LuZr4TiGe4 (lutetium zirconium titanium germanide) in P4/m was studied in AM05, where its density of electronic states g(E) within roughly 0.2 eV on either side of the Fermi level equals 0.932 states/eV per atom.
Fe2YLaCSi2 in Cm (-2.4% [010] uniaxial strain) was studied in r2SCAN, where its density of electronic states g(E) within roughly 0.2 eV on either side of the Fermi level equals 0.428 states/eV per atom, its total energy per atom referenced to zero strain equals 5.776 meV per atom and its longitudinal stress in uniaxial tension (+) or compression (−) equals -4.342 GPa.
Ba2HFBr2 in P-4m2 was studied in MVS, where its electron effective mass m* equals 0.57 m_e.
Within PBEsol, Mg4S2SeTe in I-42m is found to have a cell volume per atom of 26 Å3/atom.
ZrTi5S8 (zirconium titanium sulfide) in Cmmm (-1.5% [001] uniaxial strain) was studied in MACE-MPA-0 (machine-learned potential), where its cell volume per atom equals 17 Å3/atom.
LiLa2FeO6 (lithium lanthanum iron oxide) in R-3 (-1% equibiaxial strain in (11-20)) was studied in MACE-MPA-0 (machine-learned potential) (remark: not the ground state), where its total energy per atom referenced to zero strain equals 1.471 meV per atom and its average in-plane normal stress (+ tensile, − compressive) equals -2.038 GPa.
CaLaSe2 (calcium lanthanum selenide) in P4/mmm (+1.5% equibiaxial strain in (001)) was studied in r2SCAN, where its computed bandgap equals 0.0 eV.
Cd4ZnS5 (cadmium zinc sulfide) in I-4m2 was studied in r2SCAN, where its harmonic average of the effective mass of holes over crystal directions equals 0.371 m_e.
Within r2SCAN, intermetallic IrAgCu2Al4 in P3m1 (+1.6% [0001] uniaxial strain) is found to have a mean transverse strain ε_trans of -0.322 %.
La2PbI2 (lanthanum lead iodide) in R-3m was studied in LDA, where its onset energy of strong light absorption (abs. coeff. 10/μm) equals 0.562 eV, its R(589 nm) equals 27.41 %, its index of refraction n for 589 nm light equals 2.384, its extinction coefficient k at 589 nm equals 1.298, its index of refraction n for 193 nm light equals 1.068 and its extinction coefficient k at 193 nm equals 1.795.
ZnGeO3 ilmenite (-0.75% equibiaxial strain in (11-20)) was studied in PBEsol, where its onset energy of strong light absorption (abs. coeff. 10/μm) equals 4.073 eV, its R(589 nm) equals 13.81 %, its index of refraction n for 589 nm light equals 2.183, its extinction coefficient k at 589 nm equals 0.000, its index of refraction n for 193 nm light equals 2.284 and its extinction coefficient k at 193 nm equals 0.713.
C8H4P2 in P21/c was studied in LDA (remark: doubtful: it includes the strain energy of another functional's geometry), where its E_form equals 0.4 eV atom⁻¹.
intermetallic RuAl3 in P63/mmc (-2% equibiaxial strain in (11-20)) was studied in r2SCAN, where its density of electronic states g(E) within roughly 0.2 eV on either side of the Fermi level equals 0.259 states/eV per atom and its average in-plane normal stress (+ tensile, − compressive) equals -6.645 GPa.
Within SevenNet-l3i5 (machine-learned potential), Cd2Mg2SeTe3 in P3m1 is found to have a compression modulus of 35 GPa.
When C20H12F2N4O4 (C2/c) is measured, a = 10.8, b = 9.616, c = 17.421 Å (single crystal, 293 K, single-crystal diffraction, on the paper's own axes). Within rVV10, C20H12F2N4O4 in C2/c (+0.5% equibiaxial strain in (100)) is found to have a lattice constant a of 10.20 Å, a lattice parameter b of 9.645 Å, a c-axis length of 17.26 Å, a crystallographic density D_x of 1.625 g/cc, an avg. NN distance r_NN of 1.186 Å and a shortest N–neighbor distance in the first coordination shell of 1.337 Å.
Within rVV10, Sn2PbS3 (tin lead sulfide) in I4/mmm is found to have an E_form of -0.6 eV atom⁻¹.